Simulation summary

According to r²SCAN+rVV10, triclinic V2Hg3O6 (space group P-1) has a net moment of 0.00 μB/atom.
At the DFT (r2SCAN) level, monoclinic NbMg2N3 (space group P2_1/c) shows a volume of 10.5 Å³/atom.
At the DFT (r2SCAN) level, the orthorhombic Sn2Pd(311) surface (space group Cmce) shows a work function of 4.43 eV.
At the DFT (r2SCAN) level, B2 FeRh (space group Pm-3m) (elements: metals) shows an energy of the cheapest swap of two unlike atoms of 0.82 eV.
At the r²SCAN, for its lowest face level, Ti11Hg2Pb2B16 (space group P-6m2) shows a surface energy of 0.14 J/m² and a work function of 4.50 eV.
According to DFT (r2SCAN), trigonal Sc2Ag3LuS6 (space group P31m) has an energy of formation of -1.45 eV/atom.
According to DFT (r2SCAN), trigonal Al2ZnMgO5 (space group P3m1) has an energy of formation of -2.81 eV/atom.
According to r²SCAN+rVV10, the orthorhombic CoPa(010) surface (space group Cmcm) (without spin polarization) has a work function of 4.00 eV.
At the HSE06 with spin-orbit coupling level, orthorhombic LaInO3 (space group Pnma) shows a computed band gap of 4.27 eV.
According to DFT (r2SCAN), tetragonal BeHoSi (space group I4_1md) has a volume of 17.2 Å³/atom.
At the PBEsol ΔSCF, scaled to measurement level, orthorhombic Al4Gd3SiO11N (space group F222) (site: Gd4) shows an energy of Ce³⁺'s lowest 4f-5d absorption of 2.44 eV and an energy of Ce³⁺'s 5d-4f emission of 2.07 eV.
At the DFT (r2SCAN) level, Zr2Al4C5 (space group R-3m) shows a bulk modulus of 193 GPa.
At the DFT (r2SCAN) level, tetragonal Cu2YLaO2Se2 (space group P4mm) shows an energy of formation of -2.19 eV/atom.
According to DFT (r2SCAN), monoclinic TiCeCaN3 (space group C2/c) has a volume of 15.3 Å³/atom.
At the r²SCAN+rVV10 level, tetragonal ZnSm2BaSe5 (space group I4/mcm) (remark: 4f moments left out) shows a net moment of 0.00 μB/atom.
At the DFT (r2SCAN) level, trigonal HfAg2TeO6 (space group P-31c) shows an energy of formation of -1.58 eV/atom.
At the r²SCAN+rVV10 level, Ba2Sr4Cd3Mo3O18 (space group P-3) shows a density-of-states mass of the electrons of 6.29 mₑ, a density-of-states mass of the holes of 5.34 mₑ, an electrons' least distance to the next band, among the states near their edge of 0.01 eV, an electron mass in the lightest direction of 3.34 mₑ, an electron mass in the heaviest direction of 4.21 mₑ and a distance from the electrons' edge to the other spin's of 0.00 eV.
According to hybrid DFT (HSE06), hexagonal SnBaO3 (space group P6_3/mmc) has a computed least direct gap of 3.52 eV and a computed band gap with spin-orbit coupling of 3.52 eV. In experiments on SnBaO3 (cubic perovskite, Pm-3m), the smallest direct gap is 3.5 eV (approximate). In experiments on SnBaO3 (phase not stated), the band gap is 2.99 eV (single crystal, 297 K, indirect, undoped, extrapolated absorption edge, optical absorption).
According to hybrid DFT (HSE06), rhombohedral Ba8Ta16PoO87P16 (space group R3) has a computed band gap of 2.65 eV.
At the DFT (r2SCAN) level, Sm2MgHfO6 (space group P21/c) shows a bulk modulus of 163 GPa.
At the DFT (r2SCAN) level, cubic In2Zr6N (space group Fm-3m) (remark: the magnetic order is undecided) shows a largest atomic moment of 0.06 μB, a magnetisation of 0.06 T, a size of the spin polarisation at Fermi level of 68 % and a lead of parallel spins over the best other order of 3 meV per magnetic atom.
According to r²SCAN+rVV10, monoclinic Ag15CuPt8 (space group Cm) has a shear modulus of 46 GPa and a Young's modulus of 126 GPa.
According to DFT (r2SCAN), monoclinic Ni4ScThLa2 (space group Pm) has an elongation of the equilibrium shape of 1.11, a flatness of the equilibrium shape of 1.05, a share of the equilibrium shape on its main form of face of 17 %, a mean surface energy of the equilibrium shape of 1.12 J/m², a formation energy of a 5 nm particle of -0.144 eV per atom and a sphericity of the equilibrium shape of 0.95.
According to r²SCAN+rVV10, InAlAs2 (space group Pna21) has a net moment of 0.00 μB/atom.